{"compound": "LaYV2O8", "space_group": "I-4m2, #119", "method": "r²SCAN", "CBM effective mass [mₑ]": 1.22}
{"compound": "Ta4NiIr7", "space_group": "C2/m", "system": "+1% biaxial strain in the (001) plane", "method": "r²SCAN", "remark": "without LO-TO splitting", "highest Γ-point phonon frequency [cm-1]": 202}
{"compound": "CaAlGa3O7", "space_group": "P1, #1", "system": "uniaxially strained by +2% along [010], zero transverse strain", "method": "HSE", "calculated smallest valence-to-conduction band gap at the same k-point [eV]": 4.634, "strain energy [meV/atom]": 2.589, "tension-positive uniaxial stress [GPa]": 3.143}
{"compound": "wurtzite boron monoarsenide", "method": "HSE", "calculated band-gap energy [eV]": 1.77, "experiment": "BAs (cubic (zinc blende), F-43m): band gap 1.82 eV (single crystal, 300 K, UV-visible absorption)"}
{"compound": "Hf2ZrTiN4", "space_group": "P3m1, #156", "method": "PET-OMAD-S (machine-learned potential)", "cell volume per atom [Å³ per atom]": 10.9}
{"compound": "HgB2C8N8", "space_group": "P-3m1, #164", "method": "PET-MAD-S 1.6+D3(BJ) (machine-learned potential)", "remark": "without LO-TO splitting", "highest Γ-point phonon frequency [cm-1]": 2206}
{"compound": "ZnSn4SeTe4", "space_group": "I4mm, #107", "method": "r2SCAN+rVV10", "E_form [eV/atom]": -0.27}
{"compound": "MgHfPtZn", "space_group": "F-43m, #216", "system": "under 15 GPa", "method": "WC", "remark": "without LO-TO splitting", "highest Γ-point phonon frequency [cm-1]": 332}
{"compound": "BaGd2O3", "space_group": "C2/m, #12", "method": "GGA-PBEsol", "E_form [eV/atom]": -2.88}
{"compound": "YZrPSe", "space_group": "R3m, #160", "method": "r²SCAN", "calculated density [g/cm^3]": 5.601, "mean NN distance [Å]": 2.690, "lattice parameter a [Å]": 3.831, "c-axis lattice parameter [Å]": 20.30, "mean bond length between the Y site and its 6 nearest neighbours [Å]": 2.863}
{"compound": "Mo8Pd", "space_group": "I4/mmm, #139", "method": "MACE-MPA-0 (machine-learned potential)", "VRH shear modulus G [GPa]": 68.09, "isotropic Young's modulus in the Voigt–Reuss–Hill (VRH) scheme [GPa]": 188.1, "elastic modulus C11 [GPa]": 339.6, "elastic modulus C12 [GPa]": 226.8, "elastic modulus C13 [GPa]": 213.8, "elastic modulus C33 [GPa]": 391.4}
{"compound": "Ba3P2O2Se6", "space_group": "P-3m1", "system": "+0.75% biaxial strain in the (0001) plane", "method": "HSE", "calculated smallest valence-to-conduction band gap at the same k-point [eV]": 1.982}